First-principles data

| Compound | Space group | Case | Theory | Result | measured |
|---|---|---|---|---|---|
| Pb2OSe | P4/nmm | - | r²SCAN+rVV10 | net spin moment 0.00 μB/atom | - |
| TaCoGe | Pnma | - | r²SCAN | crystal density 12.56 g/cm³; energy relative to competing phases 111 meV per atom; cohesive energy (E_coh) 5.88 eV/atom; density of states at the Fermi level 0.22 per eV per atom | - |
| CuSnSbSe3 | Pmn21 | - | r²SCAN | net spin moment 0.00 μB/atom | - |
| α-PbF2 | - | - | r²SCAN | electronic contribution to the dielectric constant 3.44; min. optical phonon freq. 24 1/cm; wavenumber of the highest vibrational mode at the Brillouin zone center with TO–LO splitting 370 1/cm | PbF2 (fluorite, Fm-3m): electronic permittivity = 2.9 (approximate value) |
| BeGa2Te4 | I-4 | - | G0W0@r²SCAN (with r²SCAN's spin-orbit coupling added) | computed min. direct gap (G0W0, incl. SOC) 1.90 eV; computed offset of the smallest direct gap above the band gap in G0W0 with SOC 0.28 eV | - |
| Pb2Fe(CN)6 | P-3 | - | r²SCAN+rVV10 | computed E_gap 3.72 eV | - |
| BaI2 | Fm-3m | temperature: 300 | Boltzmann equation in PET-MAD, on a structure that the potential relaxed and DFT didn't | direction-averaged lattice thermal conductivity at 300 K from the phonon BTE with a machine-learning interatomic potential 0.86 W/m-K; BTE-calculated κ_latt in the direction of easiest heat flow at 300 K (ML interatomic potential) 0.86 W/m-K; Boltzmann-transport lattice thermal conductivity κl along the poorest-conducting direction at 300 K from a machine-learned force field 0.86 W/m-K; κph anisotropy ratio (max/min, 300 K, MLFF + BTE) 1.00; MLIP-BTE average κ_lat at 300 K with no isotope scattering 0.86 W/m-K; MLIP-predicted mean relative line width of the phonon modes at 300 K from the Peierls-Boltzmann equation 7.7 % | - |
| Sc2ZrTe3 | P63/mmc | - | r²SCAN, from the optical spectrum | Drude plasma energy ħω_p 3.57 eV | - |
| NaPdP | P4/mmm | - | r²SCAN | ΔEf -0.37 eV/atom | - |
| BaAu2(SO4)4 | C2/m | - | G0W0@r²SCAN (with r²SCAN's spin-orbit coupling added) | computed min. direct gap (G0W0, incl. SOC) 4.69 eV; computed offset of the smallest direct gap above the band gap in G0W0 with SOC 0.01 eV | - |
| KIrTe2 | P-3m1 | - | r²SCAN | V/N 28.2 Å³ per atom | - |
| α-Ta2C | P-3m1 | - | r²SCAN+rVV10, for the best-conducting or the mean polarisation | lowest plasmon energy for the electric field along the most conductive direction or averaged over directions 22.70 eV | - |
| ScAlGe | I4/mmm | - | r²SCAN | ΔEf -0.63 eV/atom | - |
| CsCu3S2 | P-3m1 | - | HSE06 | computed E_gap 2.59 eV | - |
| LuOCl | R-3m | - | HSE06 | computed E_gap 6.11 eV | - |
| Zn4InGaO7 | P63/mmc | - | r²SCAN+rVV10 | net spin moment 0.00 μB/atom | - |
| gamma TiAl | - | - | r²SCAN | ρph(300 K) along the best-conducting direction (r2SCAN) 14.38 μΩ cm; maximum-to-minimum directional resistivity ratio from the r²SCAN functional 1.82; phonon-limited resistivity at 77 K from the Ziman formula (r2SCAN) 1.94 μΩ cm; temperature coefficient of the phonon-limited resistivity at 300 K in r2SCAN 0.386 % per K; Drude relaxation time at 300 K (r2SCAN) 11.5 fs; Drude plasma frequency calculated with r2SCAN 5.02 eV | - |
| Tl5(HPO3)(PO4) | P1 | - | r²SCAN+rVV10 | pressure derivative of the average refractive index (dn/dP) 81.54 10⁻³ per GPa; max. AOFM for longitudinal acoustic waves 212.7 10⁻¹⁵ s³/kg; highest value of the Brillouin figure n⁷p²/(ρv) 1600.7 10⁻⁹ m² s/kg | - |
| MgIBr | P3m1 | - | rev-vdW-DF2 | net spin moment 0.00 μB/atom | - |
| C15 Laves phase BaPt2 | - | - | anisotropic Eliashberg theory in PBEsol | superconducting transition temperature from anisotropic Eliashberg theory 0.2 K | - |
| PbI2 | P-62m | - | r²SCAN+rVV10 | ΔEf -0.65 eV/atom | PbI2 (trigonal, P-3m1): formation enthalpy = -175.5 kJ/mol, or -0.6063 eV/atom (298 K) |
| LiCdVO4 | Cmcm | - | r²SCAN | electronic contribution to the dielectric constant 3.82; lowest optical phonon frequency at Γ 98 1/cm; wavenumber of the highest vibrational mode at the Brillouin zone center with TO–LO splitting 938 1/cm; lowest polar phonon frequency 101 1/cm; static birefringence Δn(0) 0.50 | - |
| BaIrAs | P63/mmc | - | r²SCAN+rVV10 | net spin moment 0.00 μB/atom | - |
| cubic GeTe | Fm-3m | - | HSE06 | computed E_gap 0.50 eV | GeTe (amorphous): optical gap = 0.5 eV (300 K, photon energy where absorption coefficient is 100 cm-1, optical absorption) |
| NaBa2Mg2Sb2As | P63/mmc | - | r²SCAN | net spin moment 0.00 μB/atom | - |
| NaZr3TiN5 | C2/m | - | r²SCAN | bulk modulus 230 GPa | - |
| MgWO4 | Pbcn | - | r²SCAN+rVV10 | crystal density 7.18 g/cm³; energy relative to competing phases 59 meV per atom; cohesive energy (E_coh) 6.24 eV/atom | MgWO4 (P2/c): density = 6.89 g/cm³ |
| CsZnSb | P63/mmc | temperature: 300 | Boltzmann equation in PET-MAD, on a structure that the potential relaxed and DFT didn't | coherence fraction κC/κL at 300 K (MLIP, BTE) 2 %; four-phonon scattering fraction for heat-carrying phonons at 300 K (BTE, MLIP) 24 %; mean free path above which phonons carry half of the heat at 300 K (Boltzmann transport, machine-learned potential) 17.3 nm | - |
| HgCdSiTe4 | P-421m | start: r²SCAN | GW (G0W0@r²SCAN) | computed E_gap 1.97 eV | - |
| Ba4Pd3Si5 | Pmm2 | - | r²SCAN | current spin polarisation (positive for majority spin) 3 %; smallest principal value of the plasma frequency tensor 1.84 eV; maximum plasma frequency over all directions 2.51 eV; ρλ product 29.3 10⁻¹⁶ Ω m²; minimum ρλ over the transport axes 21.3 10⁻¹⁶ Ω m²; ρλ along the worst axis 46.0 10⁻¹⁶ Ω m² | - |
| K3GeO3(NH2) | P-1 | - | r²SCAN | net spin moment 0.00 μB/atom | - |
| ZrGeTe4 | Cmc21 | - | HSE06+D3 | computed E_gap 0.56 eV | band gap = 0.5 eV (photoresponse onset) |